DFT results

| formula | symmetry | functional | remark | result | experimental value |
|---|---|---|---|---|---|
| Al2Te2Se | Imm2 | r2SCAN+rVV10 | - | lattice thermal conductivity along a at 300 K by the Boltzmann equation in r2SCAN 9.66 W/(m K); lattice thermal conductivity along b at 300 K by the Boltzmann equation in r2SCAN 6.14 W/(m K); lattice thermal conductivity along c at 300 K by the Boltzmann equation in r2SCAN 4.54 W/(m K); free path beyond which half of the heat is carried at 300 K by the Boltzmann equation in r2SCAN 54.6 nm; mean lattice thermal conductivity with one isotope of each element at 300 K by the Boltzmann equation in r2SCAN 7.05 W/(m K); share of the heat-carrying phonons' scattering that is by four-phonon collisions at 300 K by the Boltzmann equation in r2SCAN 17.9 % | - |
| InS3Si | P-31m | r2SCAN+rVV10 | - | lattice thermal conductivity along a at 300 K by the Boltzmann equation in r2SCAN 6.84 W/(m K); lattice thermal conductivity along b at 300 K by the Boltzmann equation in r2SCAN 6.84 W/(m K); lattice thermal conductivity along c at 300 K by the Boltzmann equation in r2SCAN 2.07 W/(m K); free path beyond which half of the heat is carried at 300 K by the Boltzmann equation in r2SCAN 89.6 nm; mean lattice thermal conductivity with one isotope of each element at 300 K by the Boltzmann equation in r2SCAN 5.27 W/(m K); share of the heat-carrying phonons' scattering that is by four-phonon collisions at 300 K by the Boltzmann equation in r2SCAN 6.8 % | - |
| Cd2InLiTe4 | I-42m | r2SCAN+rVV10 | - | lattice thermal conductivity along a at 300 K by the Boltzmann equation in r2SCAN 3.48 W/(m K); lattice thermal conductivity along b at 300 K by the Boltzmann equation in r2SCAN 3.48 W/(m K); lattice thermal conductivity along c at 300 K by the Boltzmann equation in r2SCAN 3.65 W/(m K); free path beyond which half of the heat is carried at 300 K by the Boltzmann equation in r2SCAN 126.8 nm; mean lattice thermal conductivity with one isotope of each element at 300 K by the Boltzmann equation in r2SCAN 3.58 W/(m K); share of the heat-carrying phonons' scattering that is by four-phonon collisions at 300 K by the Boltzmann equation in r2SCAN 26.8 % | - |
| Cu2HgS2SiTe2 | C2 | r2SCAN+rVV10 | - | lattice thermal conductivity along a at 300 K by the Boltzmann equation in r2SCAN 1.32 W/(m K); lattice thermal conductivity along b at 300 K by the Boltzmann equation in r2SCAN 1.54 W/(m K); lattice thermal conductivity along c at 300 K by the Boltzmann equation in r2SCAN 1.70 W/(m K); free path beyond which half of the heat is carried at 300 K by the Boltzmann equation in r2SCAN 64.2 nm; mean lattice thermal conductivity with one isotope of each element at 300 K by the Boltzmann equation in r2SCAN 1.48 W/(m K); share of the heat-carrying phonons' scattering that is by four-phonon collisions at 300 K by the Boltzmann equation in r2SCAN 24.9 % | - |
| orthorhombic perovskite lanthanum indium oxide | - | r²SCAN | - | lattice thermal conductivity along a at 300 K by the Boltzmann equation in r2SCAN 3.94 W/(m K); lattice thermal conductivity along b at 300 K by the Boltzmann equation in r2SCAN 3.87 W/(m K); lattice thermal conductivity along c at 300 K by the Boltzmann equation in r2SCAN 3.92 W/(m K); free path beyond which half of the heat is carried at 300 K by the Boltzmann equation in r2SCAN 37.1 nm; mean lattice thermal conductivity with one isotope of each element at 300 K by the Boltzmann equation in r2SCAN 3.92 W/(m K); share of the heat-carrying phonons' scattering that is by four-phonon collisions at 300 K by the Boltzmann equation in r2SCAN 12.2 % | - |
| GeSe2Sr | Pmc2_1 | r2SCAN+rVV10 | - | lattice thermal conductivity along a at 300 K by the Boltzmann equation in r2SCAN 3.02 W/(m K); lattice thermal conductivity along b at 300 K by the Boltzmann equation in r2SCAN 2.28 W/(m K); lattice thermal conductivity along c at 300 K by the Boltzmann equation in r2SCAN 1.57 W/(m K); free path beyond which half of the heat is carried at 300 K by the Boltzmann equation in r2SCAN 12.2 nm; mean lattice thermal conductivity with one isotope of each element at 300 K by the Boltzmann equation in r2SCAN 2.33 W/(m K); share of the heat-carrying phonons' scattering that is by four-phonon collisions at 300 K by the Boltzmann equation in r2SCAN 7.1 % | - |
| MgZnS2 | P-4m2 | r2SCAN+rVV10 | - | lattice thermal conductivity along a at 300 K by the Boltzmann equation in r2SCAN 19.18 W/(m K); lattice thermal conductivity along b at 300 K by the Boltzmann equation in r2SCAN 19.18 W/(m K); lattice thermal conductivity along c at 300 K by the Boltzmann equation in r2SCAN 15.45 W/(m K); free path beyond which half of the heat is carried at 300 K by the Boltzmann equation in r2SCAN 104.5 nm; mean lattice thermal conductivity with one isotope of each element at 300 K by the Boltzmann equation in r2SCAN 18.85 W/(m K); share of the heat-carrying phonons' scattering that is by four-phonon collisions at 300 K by the Boltzmann equation in r2SCAN 10.0 % | - |
| germanium(II) selenide | Cmcm | r2SCAN+D4 | without scattering by electrons | lattice thermal conductivity along a at 300 K by the Boltzmann equation in r2SCAN 9.14 W/(m K); lattice thermal conductivity along b at 300 K by the Boltzmann equation in r2SCAN 0.79 W/(m K); lattice thermal conductivity along c at 300 K by the Boltzmann equation in r2SCAN 6.70 W/(m K); mean lattice thermal conductivity with one isotope of each element at 300 K by the Boltzmann equation in r2SCAN 5.74 W/(m K); lattice thermal conductivity in its best direction at 300 K by the Boltzmann equation in r2SCAN 9.14 W/(m K) | GeSe (Pnma): thermal conductivity 1.57 W/(m K) (polycrystal, 94% dense, 300 K, laser flash), thermal conductivity 1.8 W/(m K) (polycrystal, 300 K) |
| LiMn(PO4)(OH) | P-1 | r²SCAN | without scattering by spins | lattice thermal conductivity along a at 300 K by the Boltzmann equation in r2SCAN 5.46 W/(m K); lattice thermal conductivity along b at 300 K by the Boltzmann equation in r2SCAN 5.39 W/(m K); lattice thermal conductivity along c at 300 K by the Boltzmann equation in r2SCAN 4.60 W/(m K); mean lattice thermal conductivity with one isotope of each element at 300 K by the Boltzmann equation in r2SCAN 5.38 W/(m K); lattice thermal conductivity in its best direction at 300 K by the Boltzmann equation in r2SCAN 6.63 W/(m K) | - |
| MgSe2Zn | P-4m2 | r2SCAN+rVV10 | - | lattice thermal conductivity along a at 300 K by the Boltzmann equation in r2SCAN 15.90 W/(m K); lattice thermal conductivity along b at 300 K by the Boltzmann equation in r2SCAN 15.90 W/(m K); lattice thermal conductivity along c at 300 K by the Boltzmann equation in r2SCAN 13.97 W/(m K); free path beyond which half of the heat is carried at 300 K by the Boltzmann equation in r2SCAN 108.6 nm; mean lattice thermal conductivity with one isotope of each element at 300 K by the Boltzmann equation in r2SCAN 16.20 W/(m K); share of the heat-carrying phonons' scattering that is by four-phonon collisions at 300 K by the Boltzmann equation in r2SCAN 17.6 % | - |
| Al2AsBi | I-42d | r2SCAN+rVV10 | - | lattice thermal conductivity along a at 300 K by the Boltzmann equation in r2SCAN 20.37 W/(m K); lattice thermal conductivity along b at 300 K by the Boltzmann equation in r2SCAN 20.37 W/(m K); lattice thermal conductivity along c at 300 K by the Boltzmann equation in r2SCAN 17.25 W/(m K); free path beyond which half of the heat is carried at 300 K by the Boltzmann equation in r2SCAN 365.3 nm; mean lattice thermal conductivity with one isotope of each element at 300 K by the Boltzmann equation in r2SCAN 19.33 W/(m K); share of the heat-carrying phonons' scattering that is by four-phonon collisions at 300 K by the Boltzmann equation in r2SCAN 10.6 % | - |
| O8P2SrTi | C2/c | r²SCAN | - | lattice thermal conductivity along a at 300 K by the Boltzmann equation in r2SCAN 1.90 W/(m K); lattice thermal conductivity along b at 300 K by the Boltzmann equation in r2SCAN 3.42 W/(m K); lattice thermal conductivity along c at 300 K by the Boltzmann equation in r2SCAN 2.52 W/(m K); free path beyond which half of the heat is carried at 300 K by the Boltzmann equation in r2SCAN 12.6 nm; mean lattice thermal conductivity with one isotope of each element at 300 K by the Boltzmann equation in r2SCAN 2.61 W/(m K); share of the heat-carrying phonons' scattering that is by four-phonon collisions at 300 K by the Boltzmann equation in r2SCAN 10.3 % | - |
| Cd3S2Te | Fdd2 | r2SCAN+rVV10 | - | lattice thermal conductivity along a at 300 K by the Boltzmann equation in r2SCAN 2.61 W/(m K); lattice thermal conductivity along b at 300 K by the Boltzmann equation in r2SCAN 2.39 W/(m K); lattice thermal conductivity along c at 300 K by the Boltzmann equation in r2SCAN 2.68 W/(m K); free path beyond which half of the heat is carried at 300 K by the Boltzmann equation in r2SCAN 96.0 nm; mean lattice thermal conductivity with one isotope of each element at 300 K by the Boltzmann equation in r2SCAN 2.58 W/(m K); share of the heat-carrying phonons' scattering that is by four-phonon collisions at 300 K by the Boltzmann equation in r2SCAN 21.9 % | - |
| AsGaTeZn | R3m | r2SCAN+rVV10 | - | lattice thermal conductivity along a at 300 K by the Boltzmann equation in r2SCAN 18.03 W/(m K); lattice thermal conductivity along b at 300 K by the Boltzmann equation in r2SCAN 18.03 W/(m K); lattice thermal conductivity along c at 300 K by the Boltzmann equation in r2SCAN 14.62 W/(m K); free path beyond which half of the heat is carried at 300 K by the Boltzmann equation in r2SCAN 101.5 nm; mean lattice thermal conductivity with one isotope of each element at 300 K by the Boltzmann equation in r2SCAN 17.49 W/(m K); share of the heat-carrying phonons' scattering that is by four-phonon collisions at 300 K by the Boltzmann equation in r2SCAN 12.2 % | - |
| Sr3Se2S | Cc | r2SCAN+rVV10 | - | lattice thermal conductivity along a at 300 K by the Boltzmann equation in r2SCAN 2.46 W/(m K); lattice thermal conductivity along b at 300 K by the Boltzmann equation in r2SCAN 2.24 W/(m K); lattice thermal conductivity along c at 300 K by the Boltzmann equation in r2SCAN 2.54 W/(m K); free path beyond which half of the heat is carried at 300 K by the Boltzmann equation in r2SCAN 10.6 nm; mean lattice thermal conductivity with one isotope of each element at 300 K by the Boltzmann equation in r2SCAN 2.43 W/(m K); share of the heat-carrying phonons' scattering that is by four-phonon collisions at 300 K by the Boltzmann equation in r2SCAN 9.2 % | - |
| chalcopyrite zinc tin diarsenide | I-42d | r2SCAN+rVV10 | - | lattice thermal conductivity along a at 300 K by the Boltzmann equation in r2SCAN 17.66 W/(m K); lattice thermal conductivity along b at 300 K by the Boltzmann equation in r2SCAN 17.66 W/(m K); lattice thermal conductivity along c at 300 K by the Boltzmann equation in r2SCAN 18.68 W/(m K); free path beyond which half of the heat is carried at 300 K by the Boltzmann equation in r2SCAN 248.3 nm; mean lattice thermal conductivity with one isotope of each element at 300 K by the Boltzmann equation in r2SCAN 18.49 W/(m K); share of the heat-carrying phonons' scattering that is by four-phonon collisions at 300 K by the Boltzmann equation in r2SCAN 11.7 % | thermal conductivity 15 W/(m K) (chalcopyrite, 300 K) |
| Mg4S6Si | Cc | r²SCAN | - | lattice thermal conductivity along a at 300 K by the Boltzmann equation in r2SCAN 1.39 W/(m K); lattice thermal conductivity along b at 300 K by the Boltzmann equation in r2SCAN 1.20 W/(m K); lattice thermal conductivity along c at 300 K by the Boltzmann equation in r2SCAN 1.27 W/(m K); free path beyond which half of the heat is carried at 300 K by the Boltzmann equation in r2SCAN 10.0 nm; mean lattice thermal conductivity with one isotope of each element at 300 K by the Boltzmann equation in r2SCAN 1.29 W/(m K); share of the heat-carrying phonons' scattering that is by four-phonon collisions at 300 K by the Boltzmann equation in r2SCAN 30.4 % | - |
| AsCa2I | R-3m | r2SCAN+rVV10 | - | lattice thermal conductivity along a at 300 K by the Boltzmann equation in r2SCAN 2.87 W/(m K); lattice thermal conductivity along b at 300 K by the Boltzmann equation in r2SCAN 2.87 W/(m K); lattice thermal conductivity along c at 300 K by the Boltzmann equation in r2SCAN 1.60 W/(m K); free path beyond which half of the heat is carried at 300 K by the Boltzmann equation in r2SCAN 11.0 nm; mean lattice thermal conductivity with one isotope of each element at 300 K by the Boltzmann equation in r2SCAN 2.46 W/(m K); share of the heat-carrying phonons' scattering that is by four-phonon collisions at 300 K by the Boltzmann equation in r2SCAN 13.4 % | - |
| HfIn2O5 | Pnma | r²SCAN | - | lattice thermal conductivity along a at 300 K by the Boltzmann equation in r2SCAN 2.80 W/(m K); lattice thermal conductivity along b at 300 K by the Boltzmann equation in r2SCAN 2.78 W/(m K); lattice thermal conductivity along c at 300 K by the Boltzmann equation in r2SCAN 2.17 W/(m K); free path beyond which half of the heat is carried at 300 K by the Boltzmann equation in r2SCAN 15.7 nm; mean lattice thermal conductivity with one isotope of each element at 300 K by the Boltzmann equation in r2SCAN 2.59 W/(m K); share of the heat-carrying phonons' scattering that is by four-phonon collisions at 300 K by the Boltzmann equation in r2SCAN 11.0 % | - |
| AlBCaO4 | Ccc2 | r²SCAN | - | lattice thermal conductivity along a at 300 K by the Boltzmann equation in r2SCAN 3.74 W/(m K); lattice thermal conductivity along b at 300 K by the Boltzmann equation in r2SCAN 2.87 W/(m K); lattice thermal conductivity along c at 300 K by the Boltzmann equation in r2SCAN 4.59 W/(m K); free path beyond which half of the heat is carried at 300 K by the Boltzmann equation in r2SCAN 26.2 nm; mean lattice thermal conductivity with one isotope of each element at 300 K by the Boltzmann equation in r2SCAN 3.78 W/(m K); share of the heat-carrying phonons' scattering that is by four-phonon collisions at 300 K by the Boltzmann equation in r2SCAN 13.6 % | - |
| SmCrB4 | Pbam | r²SCAN | without scattering by electrons or spins; metallic, and in good metals electrons carry most of the heat; the lattice part leaves out scattering by electrons, so may be too high | lattice thermal conductivity along a at 300 K by the Boltzmann equation in r2SCAN 37.08 W/(m K); lattice thermal conductivity along b at 300 K by the Boltzmann equation in r2SCAN 33.68 W/(m K); lattice thermal conductivity along c at 300 K by the Boltzmann equation in r2SCAN 45.22 W/(m K); mean lattice thermal conductivity with one isotope of each element at 300 K by the Boltzmann equation in r2SCAN 43.11 W/(m K); lattice thermal conductivity in its best direction at 300 K by the Boltzmann equation in r2SCAN 45.22 W/(m K) | - |
| Bi2S2Se | R-3m | r2SCAN+rVV10 | - | lattice thermal conductivity along a at 300 K by the Boltzmann equation in r2SCAN 3.11 W/(m K); lattice thermal conductivity along b at 300 K by the Boltzmann equation in r2SCAN 3.11 W/(m K); lattice thermal conductivity along c at 300 K by the Boltzmann equation in r2SCAN 0.92 W/(m K); free path beyond which half of the heat is carried at 300 K by the Boltzmann equation in r2SCAN 31.1 nm; mean lattice thermal conductivity with one isotope of each element at 300 K by the Boltzmann equation in r2SCAN 2.39 W/(m K); share of the heat-carrying phonons' scattering that is by four-phonon collisions at 300 K by the Boltzmann equation in r2SCAN 9.0 % | Bi2S2Se (Pnma): thermal conductivity 0.87 W/(m K) (polycrystal, 99% dense, 295 K, less the electrons' part, laser flash) |
| Au2F8Si | P-1 | r2SCAN+rVV10 | - | lattice thermal conductivity along a at 300 K by the Boltzmann equation in r2SCAN 3.61 W/(m K); lattice thermal conductivity along b at 300 K by the Boltzmann equation in r2SCAN 1.94 W/(m K); lattice thermal conductivity along c at 300 K by the Boltzmann equation in r2SCAN 2.58 W/(m K); free path beyond which half of the heat is carried at 300 K by the Boltzmann equation in r2SCAN 12.2 nm; mean lattice thermal conductivity with one isotope of each element at 300 K by the Boltzmann equation in r2SCAN 2.84 W/(m K); share of the heat-carrying phonons' scattering that is by four-phonon collisions at 300 K by the Boltzmann equation in r2SCAN 21.2 % | - |
| Cu2GeSeTe2 | Cmc2_1 | r²SCAN | without scattering by electrons | lattice thermal conductivity along a at 300 K by the Boltzmann equation in r2SCAN 5.36 W/(m K); lattice thermal conductivity along b at 300 K by the Boltzmann equation in r2SCAN 4.70 W/(m K); lattice thermal conductivity along c at 300 K by the Boltzmann equation in r2SCAN 4.50 W/(m K); mean lattice thermal conductivity with one isotope of each element at 300 K by the Boltzmann equation in r2SCAN 4.93 W/(m K); lattice thermal conductivity in its best direction at 300 K by the Boltzmann equation in r2SCAN 5.36 W/(m K) | - |